DFT results

V2C in Pbcn was studied in PBE, where its longitudinal sound velocity equals 8.38 km s⁻¹, its transverse acoustic velocity equals 4.57 km s⁻¹ and its Debye temperature θ$_{D}$ equals 683 K. Experiment gives V2C (phase not stated) a Debye temperature of 490 K (calorimetric, low-temperature specific heat). titanium tin carbide MAX phase was studied in MS2, where its cell volume per atom equals 15 Å³/atom. Within r2SCAN, B20 iron germanide is found to have a cell volume per atom of 13 Å³/atom. In experiments on it, the volume is 12.89 Å³/atom (diffraction). rhombohedral antimony telluride was studied in vdW-DF3-opt2 (remark: without LO-TO splitting), where its highest-frequency Γ mode without LO–TO splitting equals 162 cm⁻¹. As measured, it has a highest zone-centre phonon of 165 cm⁻¹ (rhombohedral, Raman spectroscopy). cubic intermetallic CeSn$_{3}$ in Pm$\bar{3}$m was studied in BEEF-vdW, where its μ$_{spin}$(Ce) equals 1.00 μB. Within revPBE+D3, CoFe2O4 in Imma (remark: D3 may have made this false) is found to have a μ$_{spin}$(Co) of 2.38 μB and a μ$_{spin}$(Fe) of 3.51 μB. triclinic niobium pentabromide (NbBr$_{5}$) in P$\bar{1}$ was studied in PBE0, where its calculated energy gap equals 3.5 eV. Experiment gives NbBr5 (phase not stated) a band gap of 2.0 eV. B19 TiPt in Pmma was studied in optB86b-vdW, where its unit-cell parameter a equals 4.603 Å, its unit-cell edge length b equals 2.756 Å and its lattice parameter c equals 4.845 Å. Measurements on it find a = 4.59 Å (powder, X-ray diffraction, on the paper's own axes). Within revPBE+D3, tetragonal NaInTe$_{2}$ (sodium indium telluride) in I4/mcm is found to have a cell volume per atom of 29 Å³/atom. Experimentally, it has a volume of 31.53 Å³/atom (diffraction). orthorhombic RbY(TeO$_{3}$)$_{2}$ in Pnma was studied in HSE06+D3, where its unit-cell parameter a equals 13.513 Å, its unit-cell edge length b equals 6.043 Å and its lattice parameter c equals 8.369 Å. Measurements on RbY(TeO3)2 (Pnma) find a = 13.728, b = 6.041, c = 8.632 Å (298 K, diffraction, on the paper's own axes). Within SCAN, monoclinic strontium chromate (SrCrO$_{4}$) in P2$_{1}$/c is found to have a calculated energy gap of 3.1 eV. When it is measured, the band gap is 2.45 eV (monazite-type, optical absorption). rhombohedral chromium tribromide was studied in revPBE+D3 (remark: D3 may have made this false), where its unit-cell parameter a equals 6.269 Å and its lattice parameter c equals 17.881 Å. As measured, it has a = 6.308, c = 18.35 Å (hexagonal axes). Within HSEsol, LaCu2 in P6/mmm is found to have a cell volume per atom of 20 Å³/atom. As measured, it has a volume of 20.81 Å³/atom (diffraction). Within HSE06, TbInO3 in P63cm (remark: 4f levels left out) is found to have a calculated energy gap of 3.6 eV. Within B3LYP, Co2FeGa in Fm-3m is found to have a formation enthalpy of -0.2 eV atom⁻¹. Experimentally, it has a formation enthalpy of -103 kJ/mol (give or take 0.027, at 298 K, by direct synthesis calorimetry). scheelite-type lead tungstate in I4$_{1}$/a was studied in LDA, where its elastic stiffness constant C$_{33}$ equals 104 GPa, its elastic stiffness constant C$_{44}$ equals 24.1 GPa and its elastic stiffness constant C$_{66}$ equals 45.8 GPa.